Simulation summary

MnAu5 (Amm2); DFT-PBEsol; net magnetic moment 0.00 μB per atom
VPt3 (Pm-3m), at 6 GPa; DFT-PBEsol; net magnetic moment 0.31 μB per atom [measured: VPt3 (Pm-3m) at ambient pressure: saturation moment per atom 0.025 μB (4.2 K, high-field magnetization to 150 kOe)]
α-Sr2VO4 (I4/mmm), +1.5% isotropic strain within the (001) plane; DFT (r2SCAN); net magnetic moment 0.14 μB per atom
Ni2Pt7 (Fmmm); SCAN+rVV10; net magnetic moment 0.40 μB per atom
WCoNi6 (P4/mmm); HSEsol; net magnetic moment 0.39 μB per atom
K2NiBr4 (I4/mmm); DFT-PBEsol; net magnetic moment 0.07 μB per atom
Ba2MnB2O6 (R-3m); r²SCAN+rVV10 (remark: not the ground state); net magnetic moment 0.45 μB per atom
CdCr2VO6 (R3), +2% axial strain in the [11-20] direction; hybrid DFT (HSE06); net magnetic moment 0.70 μB per atom